Compound & Space group & System & Functional & Result \\
\hline
tetragonal SrPo$_{6}$Te$_{2}$ & P4/nmm & pH: 7 & a Pourbaix diagram (r2SCAN, with tabulated energies of ions and oxides) & driving force to decompose in water at pH 7 and 1.23 V 2.72 eV per atom; share of its atoms other than O and H that dissolve or leave as gas at pH 7 and 1.23 V 33 %; volume of the solids with oxygen that it turns into at pH 7 and 1.23 V, over its own 0.8 \\
cubic LuPd$_{3}$B & Pm$\bar{3}$m & - & r2SCAN & density 10.90 g/cm³; energy above competing phases 165 meV/atom; cohesive energy 5.19 eV/atom; states at Fermi level 0.43 per eV per atom \\
CoCuAl & P4mm & - & r2SCAN & magnetic moment 0.34 μB/atom \\
Rb3TbF6 & P21/c & - & r2SCAN & static dielectric constant 8.3 \\